DFT results

HfSSe in P3m1 (+4.5% strain applied along the [0001] axis) was studied in LDA, where its strain energy equals 4.176 meV per atom and its uniaxial stress (tension positive) equals 1.364 GPa.
CrTiHfN3 in P3m1 (+2% biaxial strain in the (0001) plane) was studied in SevenNet-0 (machine-learned potential), where its strain energy equals 10.19 meV per atom and its average of the two in-plane principal stresses (tension taken as positive) equals 7.997 GPa.
Co9Cu5 in P3m1 was studied in EAM (force field) (remark: without LO-TO splitting), where its highest-frequency Γ mode without LO–TO splitting equals 306 cm⁻¹.
ordered Li0.8Na0.2F in I4/mmm was studied in PBEsol, where its formation energy per atom equals -2.86 eV per atom.
ordered W0.5Mo0.5SSe in P-6m2 was studied in GW (G0W0@PBE) (remark: doubtful), where its calculated E_gap equals 1.24 eV. Experiment gives W0.5Mo0.5SSe (alloy, P63/mmc) an optical gap of 1.74 eV (nanostructure, UV-Vis absorbance).
Within r2SCAN, Cd3Br4Cl2 in P-1 (biaxial ε_∥ = -3.6%, (100) plane) is found to have a calculated E_gap of 3.47 eV.
ordered W0.5Mo0.5PAs in Cm (+1% strain applied along the [001] axis) was studied in PET-MAD-S 1.6 (machine-learned potential), where its volume equals 16.1 A^3/atom.
Within GFN1-xTB (tight binding), wurtzite GaAs in P63mc (biaxial ε_∥ = +1.5%, (0001) plane) (remark: without LO-TO splitting) is found to have a highest-frequency Γ mode without LO–TO splitting of 207 cm⁻¹. In experiments on GaAs (P63mc), the highest zone-centre phonon is 267 cm⁻¹ (nanostructure, Raman scattering at room temperature).
W3TaFe8 in P3m1 was studied in r2SCAN, where its magnetic moment per atom equals 1.64 Bohr magnetons per atom.
Within PBEsol, ordered Mg0.75Hg0.25S0.25Te0.75 in P3m1 is found to have an electron effective mass of 0.09 m_0.
Within Tersoff (force field), wurtzite SiGe in P63mc (+2.4% uniaxial strain along [11-20]) is found to have a strain energy of 5.525 meV per atom and a uniaxial stress (tension positive) of 3.474 GPa.
Sc4AlN5 in R-3m was studied in MACE-MPA-0 (machine-learned potential), where its bulk elastic modulus equals 209 GPa.
Within PET-OMat-S (machine-learned potential), NbVN2 in Pmm2 is found to have a formation energy per atom of -1.12 eV per atom.
brookite TiO2 (biaxial ε_∥ = +3%, (100) plane) was studied in GFN1-xTB (tight binding) (remark: without LO-TO splitting), where its highest-frequency Γ mode without LO–TO splitting equals 691 cm⁻¹. As measured, unstrained TiO2 (rutile, P42/mnm) has a highest zone-centre phonon of 826 cm⁻¹ (B2g, highest Raman-active mode).
Within PET-OMat-S (machine-learned potential), NbVO4 in Pmn21 (+2.25% uniaxial strain along [010], other dimensions held) is found to have a strain energy of 3.600 meV per atom and a uniaxial stress (tension positive) of 4.299 GPa.
A 2D sheet of Bi2Te3 was studied in r2SCAN, where its in-plane ⟨Y_2D⟩ equals 55.71 N/m.
Within PBEsol, wurtzite ZnTe in P63mc is found to have a volume of 28.0 A^3/atom. In experiments on it, the volume is 27.59 Å³/atom (diffraction).
Within r2SCAN, MgPdTe4 in P21/c (+0.5% biaxial strain in the (010) plane) is found to have a DOS within ~0.4 eV of E_F of 0.431 states/eV per atom.
LaYO3 in P3m1 was studied in PBE (remark: doubtful), where its hole conductivity effective mass (directional harmonic mean) equals 1.175 m_0.
Within PBEsol, ordered Cd0.4Zn0.6S0.8Se0.2 in R3m (at 0.5 GPa) is found to have a hole conductivity effective mass (directional harmonic mean) of 0.300 m_0.
Cd2MoSiO6 in Fm-3m was studied in MACE-MPA-0 (machine-learned potential), where its volume equals 11.1 A^3/atom.
Within LDA, ordered NaTa0.5Nb0.5O3 in P4/mmm is found to have a bulk elastic modulus of 213 GPa.
ordered Sc0.8In0.2N in R-3m (+3% (0001) biaxial strain, out-of-plane dimension fixed) was studied in PET-OMat-S (machine-learned potential), where its strain energy equals 29.82 meV per atom and its average of the two in-plane principal stresses (tension taken as positive) equals 12.73 GPa.
Within PBEsol, K2RbBiCl6 in Fm-3m (at 3 GPa) is found to have an a-axis lattice constant of 10.92 Å, a density of 2.988 g cm⁻³, an average nearest-neighbor distance ⟨d_NN⟩ of 2.889 Å, a shortest Rb–X distance (X in the first shell) of 2.840 Å, a maximum distance from Rb to its first-shell neighbors of 2.840 Å and a volume change of -11.84 %.